Computed values

[SevenNet-l3i5 (machine-learned potential)] B2 RhTi (Pm-3m): volume = 15.1 Å³ per atom [measured: RhTi (P4/mmm): volume = 14.60 Å³/atom (diffraction)]
[r2SCAN] Ca4As2ClI (R-3m): volume = 28.9 Å³ per atom
[r²SCAN+SOC] CrCu3 (Pm-3m) (remark: not the ground state): theoretical band gap = 0.00 eV
[r2SCAN] In6GaBi (P4/mmm): lattice constant a = 4.852 Å, lattice constant c = 8.933 Å, density = 7.639 g/cm³, mean distance to the nearest neighbour = 3.252 Å, shortest distance from Ga to its first shell of neighbours = 3.205 Å, longest distance from Ga to its first shell of neighbours = 3.431 Å
[SevenNet-0 (machine-learned potential)] ZrTa2Al4 (I4/mmm) (remark: without LO-TO splitting): highest zone-center phonon frequency = 357 cm⁻¹
[r2SCAN] HfZr4CN4 (R3m), ε_[1-100] = +0.5%, uniaxial: mean transverse strain = -0.130 %
[r2SCAN] RuCo2Ni (Cm), (010) biaxial strain, ε∥ = +4.5%, ε⊥ = 0: density of states within about 0.2 eV of the Fermi level = 1.091 states/eV per atom, mean Fermi velocity = 2.663 10⁵ m/s, spin polarisation near the Fermi level = -48.87 %, largest spin moment on one atom = 2.029 μB
[PBEsol] RhCu5 (P2/m): bulk modulus = 186 GPa
[PET-OMat-S (machine-learned potential)] LiTaPtZn (F-43m): bulk modulus = 159 GPa
[r2SCAN] MnAu4 (C2/m) (remark: not the ground state): density of states within about 0.4 eV of the Fermi level = 0.324 states/eV per atom, largest spin moment on one atom = 4.112 μB [measured: MnAu4 (I4/m): ordered moment = 4.15 μB (for Mn)]
[PET-MAD-S 1.6 (machine-learned potential)] Ag2Te3 (R-3m) (remark: doubtful: it includes the strain energy of another functional's geometry): formation energy = 0.01 eV per atom
[HSE12s] Mg3BN3 (P4/mmm), +2% biaxial strain in the (001) plane: theoretical band gap = 1.16 eV